Simulation summary

- AuF₆Rb (space group #166): DFT-PBEsol calculated Eg (direct) 2.343 eV
- Ba3SrHf2Se6S2 (space group C2): DFT-PBEsol mean high-frequency relative permittivity 5.552, directionally averaged long-wavelength refractive index 2.356
- CaAu2As2 (space group I4/mmm): r2SCAN+SOC near-Fermi-level density of states (DOS, window half-width ≈ 0.2 eV) 0.306 states/eV per atom
- InAlP2 (space group I-42d), -3% biaxial strain in the (001) plane: HISS+SOC calculated band gap 2.49 eV [measured: Al0.5In0.5P (alloy, F-43m): smallest direct gap = 2.69 eV (film, 5 K)]